In the lab, CaAlF5 (C2/c) shows a volume of 13.09 Å³/atom (diffraction). We ran DFT-PBEsol on CaAlF5 (Immm) and found that its average volume per atom is 13.4 Å³ per atom. We ran DFT-PBEsol on Mg<sub>2</sub>SnBeSe<sub>4</sub> (C2/m, no. 12) and found that its average volume per atom is 20.4 Å³ per atom. Experiment gives unstrained Ba3In2O6 (I4/mmm) a volume of 17.29 Å³/atom (diffraction). We ran SCAN on Ba3In2O6 (I4/mmm) (-1.6% biaxial strain in the (001) plane) and found that its average volume per atom is 17.0 Å³ per atom. We ran EAM (force field) on Ni<sub>3</sub>Ag<sub>2</sub>Cu<sub>2</sub> (C2/m, no. 12) and found that its average volume per atom is 13.4 Å³ per atom.